Crystal & Symmetry & System & Method & Volume [Å³/atom] & experiment \\
\hline
orthorhombic BaSi2 & Pnma & under biaxial strain of +2.4% in the (100) plane & MACE-MPA-0+D3(BJ) (machine-learned potential) & 28.7 & unstrained BaSi2 (Pnma): volume = 29.03 Å³/atom (diffraction) \\